formula; space group; system; method; remark; formation energy [eV per atom]; lab value
Co10Pd5Ni; Pm; -; GGA-PBEsol; -; 0.1; -
Zn3SeTe2; P-3m1; -; GGA-PBEsol; -; -0.2; -
Co3NiGeSi3; Pm; -; revPBE; -; -0.4; -
B2 TiCu; Pm-3m; started as CsCl type; GGA-PBE; doubtful: it includes the strain energy of another functional's geometry; 0.0; TiCu (P4/nmm): formation enthalpy -19.2 kJ/mol (powder, high-temperature calorimetry)
In3GaYN5; R3m; -; BLYP; doubtful: it includes the strain energy of another functional's geometry; -0.4; -
Sr2HfSnO6; Fm-3m; -; GGA-PBE; -; -2.8; -
NiPd; Pm-3m; -; SevenNet-l3i5 (machine-learned potential); -; 0.1; -
CsCoMnF6; Imma; -; PBE+U; -; -2.8; -
Y2CaSe4; Fd-3m; -; r²SCAN; doubtful: it includes the strain energy of another functional's geometry; -2.2; -
Ge2HfN4; Cc; -; GGA-PBE; doubtful: it includes the strain energy of another functional's geometry; -0.5; -
double perovskite Ba2NaReO6; -; -; LAK; doubtful: it includes the strain energy of another functional's geometry; -2.6; -
AgZn2GaS4; Pmn21; -; r²SCAN; -; -0.8; -
Lu2CaS4; Fd-3m; -; MACE-MPA-0 (machine-learned potential); -; -2.1; -
Sn2WMoS8; Pmm2; -; r²SCAN+rVV10; doubtful: it includes the strain energy of another functional's geometry; -0.4; -
SrSi2; R-3m; -; GGA-PBEsol; -; -0.4; SrSi2 (I41/amd): formation enthalpy -120.9 kJ/mol (298 K, Knudsen effusion mass spectrometry and weight loss)
Mg2CdZnO4; C2; -; MACE-MPA-0 (machine-learned potential); -; -2.0; -
Hf3Mo3C4Si2; P-3m1; -; GGA-PBEsol; doubtful: it includes the strain energy of another functional's geometry; -0.5; -
MgCdZn2O4; Pm; -; r²SCAN; -; -1.8; -
Sb4P3Cl3; Cm; -; DFT-LDA; doubtful: it includes the strain energy of another functional's geometry; -0.2; -
lead sulfide; Cmcm; -; vdW-DF2; -; -0.8; PbS (Fm-3m): formation enthalpy -100 kJ/mol (298 K)
ordered Mg0.75Hg0.25S; P3m1; -; GGA-PBEsol; -; -1.1; -
ordered Sn0.5Ge2.5N4; R-3m; -; GGA-PBE; -; 0.1; -
PtNi2; Cmmm; -; DFT-LDA; -; -0.1; -
InB3Sb4; Pm; -; GGA-PBEsol; doubtful: it includes the strain energy of another functional's geometry; 0.5; -
LiTlSnSb2; P-4m2; -; SCAN; doubtful: it includes the strain energy of another functional's geometry; -0.1; -
TiVTe4; -; isolated sheet; PET-OMat-S (machine-learned potential); -; -0.5; -
Ge2VSbTe5; P3m1; -; rev-vdW-DF2; -; -0.1; -
Hg2Mn4Se5Te; P3m1; -; r²SCAN; -; -0.6; -
PtCoNiAl; P4mm; -; r²SCAN; doubtful: it includes the strain energy of another functional's geometry; -0.3; -
hafnium silicon selenide; P4/nmm; -; DFT-LDA; -; -1.1; -
SrCaTi2O6; Imm2; -; rSCAN; doubtful: it includes the strain energy of another functional's geometry; -3.4; -
HfZr2GeO8; P-4m2; -; GGA-PBE; doubtful: it includes the strain energy of another functional's geometry; -2.8; -